{"compound": "VNO5", "space_group": "P4/nmm", "method": "HSE06+D3", "calculated band gap Eg [eV]": 2.8}
{"compound": "Lu4NO3", "space_group": "Pm-3m", "system": "on the lattice of Sc4NO3", "method": "TPSS", "calculated band gap Eg [eV]": 0.0}
{"compound": "Mo3 Ni2 V3", "space_group": "R32, rhombohedral", "method": "HSE", "remark": "doubtful: the cell isn't fully relaxed", "calculated band gap Eg [eV]": 0.0}
{"compound": "ordered Zn₀.₂₅Cd₀.₂₅Hg₀.₅Se₀.₂₅Te₀.₇₅", "space_group": "Pmm2, orthorhombic", "method": "GGA-PBEsol", "calculated band gap Eg [eV]": 0.0}
{"compound": "chalcopyrite silver gallium telluride", "system": "under uniaxial strain of -0.75% in the [110] direction", "method": "evGW@r2SCAN", "calculated band gap Eg [eV]": 1.3, "experimental value": "unstrained AgGaTe2 (chalcopyrite, I-42d): band gap = 1.32 eV (direct)"}
{"compound": "kesterite CZTSe", "space_group": "I-4, tetragonal", "method": "HSE", "calculated band gap Eg [eV]": 0.8, "experimental value": "band gap = 1.0 eV (tetragonal)"}
{"compound": "Al1 B2 P3", "space_group": "P3m1, trigonal", "system": "under uniaxial strain of -0.75% in the [0001] direction", "method": "HSEsol", "calculated band gap Eg [eV]": 0.8}
{"compound": "Ge2 Hf1 Mo1", "space_group": "Imm2, orthorhombic", "method": "r2SCAN+SOC", "calculated band gap Eg [eV]": 0.0}
{"compound": "ordered Mg₀.₅Hg₀.₂₅Zn₀.₂₅Te", "space_group": "Pmm2, orthorhombic", "system": "+1.6% biaxial strain in (100), no Poisson relaxation", "method": "PBE0", "calculated band gap Eg [eV]": 2.3}
{"compound": "SrCu2GeSi", "space_group": "I4mm", "method": "HISS", "calculated band gap Eg [eV]": 0.0}
{"compound": "Al5N2P2As", "space_group": "Imm2", "method": "HSE", "calculated band gap Eg [eV]": 1.9}
{"compound": "Al1 K1 Te2", "space_group": "I-42d, tetragonal", "method": "DSH", "calculated band gap Eg [eV]": 3.6}
{"compound": "Al1 S1 Sb1 Zn1", "space_group": "R3m, rhombohedral", "method": "r2SCANh", "calculated band gap Eg [eV]": 0.7}
{"compound": "Cs1 Se4 Te1 Tl1", "space_group": "Cm, monoclinic", "method": "r²SCAN", "calculated band gap Eg [eV]": 1.1}
{"compound": "Cs1 Li1 Rb1 Sb1", "space_group": "P2₁/m, monoclinic", "method": "r2SCANh", "calculated band gap Eg [eV]": 1.8}
{"compound": "ordered Y₃Al₀.₅Ga₀.₅N", "space_group": "Fm-3m, cubic", "system": "sheared by +4.5% between the [110] and [001] axes", "method": "HSE", "calculated band gap Eg [eV]": 0.0}
{"compound": "Cd1 Cu2 S1 Se1 Si1 Te2", "space_group": "Cm, monoclinic", "system": "sheared by +1.2% between the [100] and [010] axes", "method": "evGW0@r2SCAN", "calculated band gap Eg [eV]": 1.0}
{"compound": "monoclinic copper germanium sulfide", "space_group": "Cc, monoclinic", "system": "under uniaxial strain of -0.8% in the [001] direction", "method": "HISS", "calculated band gap Eg [eV]": 2.1, "experimental value": "unstrained Cu2GeS3 (Cc): band gap = 1.59 eV (exciton photoluminescence)"}
{"compound": "ordered Al₁.₅Ga₀.₅SbBi", "space_group": "Fmm2, orthorhombic", "method": "HSE", "calculated band gap Eg [eV]": 0.8}
{"compound": "Ba2Co2Zn", "space_group": "R-3m", "method": "HSEsol", "calculated band gap Eg [eV]": 0.0}
{"compound": "ordered Sr₀.₇₅Ca₀.₂₅Br₂", "space_group": "I4/mmm, tetragonal", "system": "uniaxial strain ∥ [001]: +3%, transverse dimensions constant", "method": "GW (G0W0@r2SCAN)", "calculated band gap Eg [eV]": 6.1}
{"compound": "Cu3 S2", "space_group": "R32, rhombohedral", "system": "using the Pd₃S₂ cell parameters", "method": "HSE", "calculated band gap Eg [eV]": 0.0}
{"compound": "Cs2Au2Zn2TeSe3", "space_group": "Cm", "method": "HSE", "calculated band gap Eg [eV]": 2.7}
{"compound": "titanium mononitride", "system": "sheared by +2.4% between the [001] and [110] axes", "method": "HSE", "calculated band gap Eg [eV]": 0.0, "experimental value": "unstrained TiN (rock-salt (B1), Fm-3m): band gap = 0 eV (a metal, no gap)"}